Simulation summary

r2SCAN+D3(BJ) predicts that InSeCl7 (P1) (at 3 GPa) has a mean atomic volume of 24.2 Å3/atom.
PBEsol predicts that potassium thiogallate (I-42d) has a mean atomic volume of 24.7 Å3/atom.
PBEsol predicts that zirconium ditelluride (P-3m1) has a mean atomic volume of 28.5 Å3/atom.
HSE12s gives NbPd2 (Immm) (at 6 GPa) a mean atomic volume of 15.0 Å3/atom.
SevenNet-0 (machine-learned potential) predicts that Sr<sub>3</sub>Zn<sub>4</sub>Si<sub>2</sub> (C2/m) (+1.5% biaxial strain parallel to (001)) has a mean atomic volume of 25.4 Å3/atom.
r2SCAN+rVV10 gives Ti<sub>2</sub>CrPt (Ama2) (remark: not the ground state; doubtful) a mean atomic volume of 15.0 Å3/atom.
r2SCAN gives LiPt<sub>3</sub> (Pm-3m) a mean atomic volume of 14.3 Å3/atom.
PBEsol gives CoNi<sub>5</sub> (P-62m) (-1% biaxial strain parallel to (0001)) a mean atomic volume of 10.3 Å3/atom.
MACE-MPA-0 (machine-learned potential) gives Pd8AuGe2 (C2/m) (-1.5% biaxial strain in the (001) plane) a mean atomic volume of 15.5 Å3/atom.
r2SCAN predicts that Ru<sub>6</sub>PtNi<sub>2</sub> (P-3m1) (pressurized to 3 GPa) has a mean atomic volume of 13.1 Å3/atom.
PBEsol predicts that BaYSb (I4/mmm) has a mean atomic volume of 34.4 Å3/atom.
PBEsol predicts that V<sub>2</sub>TiZr<sub>2</sub>N<sub>5</sub> (R3m) (+1.5% axial strain in the [0001] direction) has a mean atomic volume of 10.0 Å3/atom.
SevenNet-0 (machine-learned potential) gives ScPt2Ga7 (I4/mmm) (-2.4% biaxial strain in the (110) plane) a mean atomic volume of 17.8 Å3/atom.
PET-MAD-S 1.6 (machine-learned potential) predicts that In<sub>7</sub>Bi<sub>3</sub>As<sub>2</sub>Sb<sub>2</sub> (R3m) has a mean atomic volume of 34.4 Å3/atom.
r2SCAN gives MoCu<sub>2</sub>B<sub>4</sub> (Immm) (+2.25% axial strain in the [010] direction) a mean atomic volume of 9.0 Å3/atom.
In the lab, unstrained Ba2UP2O10 (C2/m) shows a volume of 15.35 Å³/atom (293 K, diffraction). PET-MAD-S 1.6 (machine-learned potential) gives Ba2UP2O10 (C2/m) (+0.75% isotropic strain within the (100) plane) a mean atomic volume of 15.7 Å3/atom.